Simulation summary

CoSiO$_{3}$ in No. 148 | r2SCAN+U | net magnetic moment μ: 0.00 μ_B/atom
SnSe in R3m | r²SCAN | r2SCAN high-frequency relative permittivity: 45.33 [measured: SnSe (Pnma): electronic permittivity = 18 (single crystal, along b, 295 K, far-infrared reflectance)]
NiSe$_{2}$ in No. 164 | r2SCAN+rVV10 | E$_{f}$: -0.34 eV atom⁻¹ [measured: NiSe2 (Pa-3): formation enthalpy = -108.9 kJ/mol, or -0.3762 eV/atom (298 K, quoted from Gmelin's Handbook of Inorganic Chemistry)]
Pb$_{2}$MoO$_{5}$ in No. 12, nonmagnetic calculation | PBE | E$_{f}$: -1.67 eV atom⁻¹ [measured: Pb2MoO5 (C2/m): formation enthalpy = -1274 kJ/mol (298.15 K, solution calorimetry)]
Mn$_{2}$FeIrAs$_{2}$ in No. 115 | r²SCAN | V/N: 15.3 Å3/atom
K5Na7O6 in C2 | HSE06 | calculated band gap: 3.25 eV
MgIr2Be2 in I4/mmm | r²SCAN | V/N: 13.6 Å3/atom
RbAu in No. 194 | PBE | V/N: 45.2 Å3/atom [measured: RbAu (Pm-3m): volume = 34.64 Å³/atom (diffraction)]
Eu$_{3}$SnN in No. 221 | r²SCAN | G: 37.9 GPa | E-modulus: 94 GPa
GeO$_{2}$ in No. 164 | r2SCAN+U+rVV10 | E$_{f}$: -1.75 eV atom⁻¹ [measured: GeO2 (phase not stated): formation enthalpy = -580 kJ/mol (298 K)]
Ba$_{2}$P$_{2}$S$_{6}$ in No. 14 | HSE06 | calculated band gap: 4.30 eV [measured: band gap = 4.3 eV (powder, 295 K, UV-vis diffuse reflectance)]
Fe$_{2}$TaTe$_{4}$ in No. 111 | r²SCAN | maximum atomic magnetic moment μ$_{max}$: 3.07 Bohr magnetons | spontaneous magnetization: 0.00 T | Fermi-level spin polarization magnitude: 0.0 % | min(E$_{non}$-FM) − E$_{FM}$: -116 meV per magnetic atom
Fr$_{3}$NiCl$_{5}$ in No. 63 | r2SCAN+U | V/N: 36.0 Å3/atom
GdSeS in No. 64 | r2SCAN+D3 | V/N: 24.3 Å3/atom
CuCr$_{2}$Se$_{3}$Cl in No. 166 | r²SCAN | V/N: 20.7 Å3/atom
PbBiO$_{2}$Br in No. 123, gap: HSE06, wavelength: 589, thickness: 500 | an independent-particle absorption spectrum (r2SCAN+rVV10, shifted to HSE06's gap) | calculated absorption onset relative to the band gap: 1.88 eV | polarization anisotropy of the absorption onset: 0.18 eV | optical absorption coefficient α at 589 nm: 0.01 per μm | maximum theoretical power conversion efficiency (PCE) of a solar absorber layer 500 nm thick: 1.8 % | real refractive index (589 nm): 2.51 | birefringence at 589 nm: 0.132
BiTe$_{2}$Br$_{4}$ in No. 2 | HSE06 | calculated band gap: 1.49 eV
Fe3GaO6 in Pc | r²SCAN | maximum atomic magnetic moment μ$_{max}$: 3.74 Bohr magnetons | spontaneous magnetization: 0.00 T | min(E$_{non}$-FM) − E$_{FM}$: -318 meV per magnetic atom
Rh$_{3}$ZnAl$_{2}$ in No. 164 | r²SCAN | ρ: 8.98 g/cm^3 | signed distance to the hull of all other phases (positive above): -4 meV/atom | cohesive energy of the solid: 5.14 eV atom⁻¹ | electronic density of states at the Fermi level N(E$_{F}$): 0.20 per eV per atom
CaInI$_{3}$ in No. 63 | r2SCAN+rVV10 | E$_{f}$: -1.30 eV atom⁻¹
LaCdAsO in No. 129 | r²SCAN | r2SCAN high-frequency relative permittivity: 9.11
Mn$_{2}$Fe$_{2}$Se$_{5}$ in No. 5 | r²SCAN | V/N: 24.5 Å3/atom
RbBiF$_{4}$ in No. 109 | r²SCAN | E$_{f}$: -2.74 eV atom⁻¹
LaCu3Fe4O12 in Im-3 | r2SCAN+U | ρ: 6.05 g/cm^3 | signed distance to the hull of all other phases (positive above): -4 meV/atom
Ti$_{2}$VN$_{3}$ in No. 139 | r²SCAN | E$_{f}$: -1.72 eV atom⁻¹
SrLaTiO$_{4}$ in No. 12, u: 4.2, double counting: following, kelvin: 600 | PBEsol+DMFT at 600 K with U = 4.2 eV, paramagnetic | paramagnetic DMFT band gap: 0.0 eV | m*/m$_{band}$ (DMFT): 2.0 | DMFT-calculated electronic heat capacity coefficient per f.u.: 22.9 mJ/(mol K²) | largest long-lived local moment along one axis in paramagnetic DMFT: 0.5 Bohr magnetons | maximum instantaneous local moment along a single axis (DMFT): 1.36 Bohr magnetons
Li5NS in P63/mmc | r2SCAN+rVV10 | V/N: 11.2 Å3/atom
LuScBe2Ga2 in P-6m2 | r²SCAN | incompressibility: 93 GPa
KAlP$_{2}$S$_{6}$ in No. 149 | HSE06 | calculated band gap: 3.44 eV
Li$_{2}$SiO$_{3}$ in No. 144 | HSE06 | calculated E$_{g}$^dir: 7.26 eV
V$_{4}$SeS$_{8}$I$_{4}$ in No. 129 | r2SCAN+rVV10 | maximum atomic magnetic moment μ$_{max}$: 1.31 Bohr magnetons | spontaneous magnetization: 0.00 T | min(E$_{non}$-FM) − E$_{FM}$: -58 meV per magnetic atom
cotunnite-type TiO2 in Pnma | HSE06 | calculated band gap: 3.33 eV [measured: TiO2 (phase not stated): band gap = 3.1 eV (approximate)]